Calculated properties

Crystal & Symmetry & Case & Theory & Remark & Result & lab value \\
\hline
scheelite-type CaMoO₄ & #88 & ε_biax = +2% in the (001) plane, all other strains zero & RS-DDH & - & computed minimum direct energy gap 5.888 eV & unstrained CaMoO4 (I41/a): band gap 3.87 eV (powder, optical band gap) \\
InAlPAs & #160 & (0001) plane strained biaxially by -1% & r2SCAN meta-GGA & without LO-TO splitting & ω_max(Γ) 422 cm⁻¹ & - \\
Cs3TlF4 & R3m & +2% biaxial strain in the (0001) plane, other dimensions held & G0W0+BSE & - & electron–hole binding energy of the lowest direct excitonic state 1.661 eV; lowest bright exciton energy 5.644 eV; n at 589 nm including e–h interaction 1.642 & - \\
CaCo2SiGa & I4mm & on the lattice of CaCo2SiSb & MACE-MPA-0 (machine-learned potential) & without LO-TO splitting & ω_max(Γ) 310 cm⁻¹ & - \\
V₃O₄ & #139 & - & N12 & doubtful & V/N 9.1 A^3/atom & - \\
Ni2Cu2Al & I4/mmm & +2% biaxial strain in the (001) plane & PET-OMat-S (machine-learned potential) & - & lowest optical-branch frequency at the BZ center (negative for an imaginary mode) 156.7 cm⁻¹ & - \\
CrAlF₆ & #148 & - & DFT (PBEsol) & - & G_VRH 50.93 GPa; isotropic Young's modulus in the Voigt–Reuss–Hill (VRH) scheme 105.9 GPa; elastic stiffness coefficient c11 93.31 GPa; elastic stiffness coefficient c12 -27.89 GPa; elastic stiffness coefficient c13 32.19 GPa; elastic stiffness coefficient c33 136.5 GPa & - \\
ZnNbF₆ & #149 & - & DFT (PBEsol) & - & V/N 12.9 A^3/atom & - \\